First-principles data

At the WC level, B2 NbRu [Pm-3m] shows a volume of 15.6 Å3/atom. Experiment gives it a volume of 16.14 Å³/atom (diffraction).
According to DFT-LDA, tetragonal molybdenum digermanide (+1% biaxial (001) strain at constant perpendicular cell length) has a DOS near E_F (about ±0.2 eV) of 0.278 states/eV per atom and a mean magnitude of the group velocity on the Fermi surface of 3.819 10⁵ m/s.
At the r2SCAN+rVV10 level, Ge5 S2 Se3 [R-3m] (remark: doubtful: it includes the strain energy of another functional's geometry) shows an enthalpy of formation of -0.19 eV/atom.
According to PET-OMat-S (machine-learned potential), silver chromium diselenide [R3m] ((11-20) plane strained biaxially by +3%) has an elastic strain energy of 12.69 meV per atom and a half-trace of the in-plane stress tensor (compression negative) of 2.991 GPa.
According to PET-OMat-S (machine-learned potential), Cd2 Cs1 F6 Rb1 [Fm-3m] (uniaxial strain ε = -1% along [111]) has a volume of 18.6 Å3/atom.
According to SevenNet-l3i5 (machine-learned potential), Al1 O3 Ti1 [R3c] (uniaxial strain ε = +3% along [1-100]) has a volume of 9.8 Å3/atom.
At the DFT (PBEsol) level, a sheet of W3S4Se2 (+1.5% biaxial strain in its plane) shows an elastic strain energy of 6.576 meV per atom and a mean normal membrane stress (tension positive) of 2.465 N/m.
At the DFT (PBE) level, phenacite-type trigermanium tetranitride (initialized in the P63 phase) shows a volume of 12.9 Å3/atom.
According to vdW-DF2, Al4 Cu1 Pt3 [R3] has a DOS near E_F (about ±0.2 eV) of 0.247 states/eV per atom.
According to DFT (PBE), N2 Sr1 Zr1 [R-3m] has a computed bandgap of 0.31 eV.
At the DFT (PBE) level, Ge6 O8 Si1 [P63mc] (in the unit cell of Sn6SiO8) shows an avg. NN distance r_NN of 1.859 Å and a ⟨d⟩ from the Ge site to its 2 NNs of 1.943 Å.
According to DFT (PBEsol), Ag1 Co1 [P4mm] has a magnetic moment of 0.80 μ_B/atom.
According to DFT (PBE), O6 Pb2 Sn1 Ti1 [Pmm2] has a frequency of the lowest Γ-point optical mode (negative values denote imaginary frequencies) of 23.46 cm-1.
According to PET-MAD-S 1.6 (machine-learned potential), Hf1 N2 Nb1 [Pmma] has a volume of 11.1 Å3/atom.
According to r2SCAN0, NaLiSO [P3m1] has a computed minimum direct band gap of 2.399 eV.
According to DFT (PBE), Ga13 Nb5 [Cmmm] (-3% uniaxial deformation along [001], cell otherwise fixed) has a DOS near E_F (about ±0.4 eV) of 0.263 states/eV per atom, an elastic strain energy of 10.65 meV per atom and a uniaxial stress σ (positive in tension) of -7.131 GPa.
At the DFT (PBEsol) level, MnFePtAl [F-43m] shows a Debye temperature Θ_D from the average sound velocity of 400.3 K.
According to r2SCAN+D3(BJ), Al2 Cd1 O6 Sn1 [P-3m1] ((0001) plane strained biaxially by +1.5%) has a frequency of the lowest Γ-point optical mode (negative values denote imaginary frequencies) of 69.55 cm-1.
According to PET-OMAD-S+D3(BJ) (machine-learned potential), Br2 F2 Sn1 [Cmmm] has a frequency of the lowest Γ-point optical mode (negative values denote imaginary frequencies) of 51.95 cm-1.
At the PET-OMat-S+D3(BJ) (machine-learned potential) level, GaAlAsSb [R3m] shows an elastic stiffness constant C44 of 28.19 GPa.
At the DFT (PBEsol) level, Mo1 W7 [P-4m2] shows a DOS near E_F (about ±0.2 eV) of 0.334 states/eV per atom.
According to PBE+D3(BJ), Ga1 In2 Se3 [C2/m] ((001) plane strained biaxially by -4.5%) has an a of 10.91 Å, a lattice parameter b of 3.833 Å, a c-axis lattice parameter of 15.48 Å, a ρ of 5.854 g/cm³, an avg. NN distance r_NN of 2.554 Å and a minimum first-shell distance around In of 2.616 Å.
According to r2SCAN meta-GGA, N2 V1 W1 [Pmn21] ((001) plane strained biaxially by +4.5%) has an a of 3.201 Å, a lattice parameter b of 5.571 Å, a c-axis lattice parameter of 5.284 Å, a ρ of 9.263 g/cm³, an avg. NN distance r_NN of 1.946 Å and a minimum first-shell distance around V of 1.920 Å.
According to DFT (PBEsol), Mo1 Nb2 O8 Zr1 [Pmm2] (+3% uniaxial deformation along [010], cell otherwise fixed) has an avg. NN distance r_NN of 2.067 Å, a minimum first-shell distance around O of 2.031 Å and a distance from oxygen to the furthest atom in its first coordination sphere of 2.588 Å.